Calculated properties

Compound & Symmetry & Case & Method & Remark & Result & lab value \\
\hline
NiPt2Pd3Si2Ge & Pm, No. 6 & - & MACE-MPA-0 (machine-learned potential) & - & formation energy -0.61 eV per atom & - \\
Nb2SrBaO6 & P4/mmm, No. 123 & - & SCAN & doubtful: it includes the strain energy of another functional's geometry & mixing enthalpy with respect to P4/mbm SrNbO3 and P4/mbm BaNbO3 1.937 meV atom⁻¹ & - \\
Sc4Se2Te3S & - & nanosheet & PET-OMAD-S (machine-learned potential) & - & formation energy -1.43 eV per atom & - \\
Bi2AsSbSe3Te3 & - & sheet & DFT (r2SCAN) & doubtful & harmonic average of the effective mass of holes over crystal directions 0.609 mₑ & - \\
TlAs & F-43m, No. 216 & (110) slab, film thickness 11.2 Å & DFT-PBEsol & doubtful: it includes the strain energy of another functional's geometry & γ_surf 0.40 J/m^2 & - \\
NbVN2 & P3m1 & (11-20) surface, 4.6 Å film & DFT-PBE & - & mean density of states in a window of roughly ±0.2 eV centred on E_F 0.469 states/eV per atom & - \\
beta-GaLiO2 & - & (010) slab, film thickness 9.6 Å & DFT (r2SCAN) & - & E_vac − E_VBM 6.75 eV & - \\
Hf3CN2 & P2_1/m, No. 11 & - & optB88-vdW & - & mean density of states in a window of roughly ±0.4 eV centred on E_F 0.254 states/eV per atom & - \\
ordered Zr0.5Ti0.5O2 & P2_1/m, No. 11 & (010) slab, film thickness 7.7 Å & PBE+U & doubtful: it includes the strain energy of another functional's geometry & γ_surf 0.49 J/m^2 & - \\
ordered Zr0.5Ti0.5N & R-3m, No. 166 & - & DFT-PBE & - & atomic volume 10.9 Å3/atom & - \\
VWS2Te2 & P-6m2, No. 187 & Se incorporated on the Te sublattice, site fraction 1/8 & PBE+D3(BJ) & - & energy of substitution -0.84 eV & - \\
hexagonal WO3 & P6/mmm, No. 191 & (11-20) slab, film thickness 12.4 Å & DFT-PBE & - & E_vac − E_VBM 6.21 eV & - \\
Ni2SrAs2 & I4/mmm, No. 139 & (101) slab, film thickness 11.6 Å & DFT-PBE & - & E_vac − E_F 4.38 eV & - \\
SnCs2F6 & P-3m1, No. 164 & (11-20) slab, film thickness 6.3 Å & PBE+D3(BJ) & - & E_vac − E_VBM 7.38 eV & - \\
InScSe3 & P3m1, No. 156 & nanosheet, 2-layer & r²SCAN+D3(BJ) & - & cleaving energy 0.48 J/m^2 & - \\
AgCs5Se3 & P-62m, No. 189 & - & DFT-PBE & - & unit cell dimension a 9.628 angstrom; lattice constant c 5.347 angstrom; density ρ 3.905 g/cm3; average nearest-neighbour interatomic distance 3.202 angstrom; ⟨d_NN⟩ for Se 2.671 angstrom & - \\
Zn4MnSe5 & R3m, No. 160 & (11-20) slab, film thickness 6.1 Å & DFT (r2SCAN) & - & magnetization M 0.50 μ_B/atom & - \\
half-Heusler MnNiSb & F-43m, No. 216 & - & DFT-PBEsol & - & mean density of states in a window of roughly ±0.4 eV centred on E_F 0.289 states/eV per atom; maximum site-projected spin moment 3.542 μ_B & ordered moment = 3.79 μB (for Mn, at 15 K, by polarised neutron scattering) \\
CrIr3Si4 & R3 & - & PET-OMat-S (machine-learned potential) & - & atomic volume 13.6 Å3/atom & - \\
ordered Ge0.125Si0.875 & Pm, No. 6 & neutral interstitial H, supercell size: 32 atoms, chemical potential limit: Ge-rich & DFT-PBEsol & - & E_f 1.37 eV & - \\
GaInSSe & P3m1, No. 156 & nanosheet, 4-layer & PBE+D3(BJ) & doubtful & EA 4.79 eV & - \\
Bi2Ni & C2/m, No. 12 & (001) slab, film thickness 5.5 Å & DFT-PBE & - & γ_surf 0.25 J/m^2 & - \\
ScIn3O6 & R3 & - & DFT-PBE & - & Hill shear modulus 63.06 GPa; Hill-averaged Young's modulus 166.7 GPa; ω_max(Γ) of the simulation cell 583.0 cm^-1; mixing enthalpy with respect to R-3c In2O3 and R-3c Sc2O3 13.52 meV atom⁻¹; polycrystalline Poisson's ratio ν (Hill average) 0.322; longitudinal wave speed c_L in a polycrystal 6.203 km/s & - \\
ordered Sn0.125Si0.375Ge0.5 & P-43m, No. 215 & neutral Sn antisite on the Si site, 32-atom simulation cell & DFT (r2SCAN) & - & mean outward relaxation of the nearest neighbours around the defect 0.176 angstrom; maximum displacement of a host atom from its unrelaxed position 0.177 angstrom & - \\
ordered Mg0.5Zn0.5O & P3m1, No. 156 & (11-20) slab, film thickness 9.9 Å & PBEsol+D3 & - & EA 3.45 eV & - \\
beta-AlNi & - & - & DFT (LDA) & - & atomic volume 11.4 Å3/atom & volume = 11.96 Å³/atom (diffraction) \\
Cu3O4 & Fd-3m & - & PBE+U & - & magnetization M 0.48 μ_B/atom & - \\
AlBN2 & Cm, No. 8 & (010) slab, film thickness 4.1 Å & DFT-PBE & - & average nearest-neighbour interatomic distance 1.571 angstrom; separation of the film's two opposite outermost atomic planes 2.887 angstrom; minimum interatomic distance 1.446 angstrom & - \\
Au3PtSr4As4 & P6_3/mmc, No. 194 & - & DFT (LDA) & - & mean density of states in a window of roughly ±0.4 eV centred on E_F 0.190 states/eV per atom & - \\
ordered Hf0.5Zr0.5N & P4/mmm, No. 123 & - & DFT (r2SCAN) & - & unit cell dimension a 3.217 angstrom; lattice constant c 4.550 angstrom & - \\
ordered Sc0.25Al0.75N & Pm-3m, No. 221 & - & PBE+D2 & - & calculated width of the largest electronic gap close to E_F 2.131 eV; calculated electronic gap between occupied and empty levels 2.131 eV & - \\
NbTaHfC3 & Imm2, No. 44 & (010) slab, film thickness 9.0 Å & DFT-PBE & doubtful: it includes the strain energy of another functional's geometry & γ_surf 1.58 J/m^2 & - \\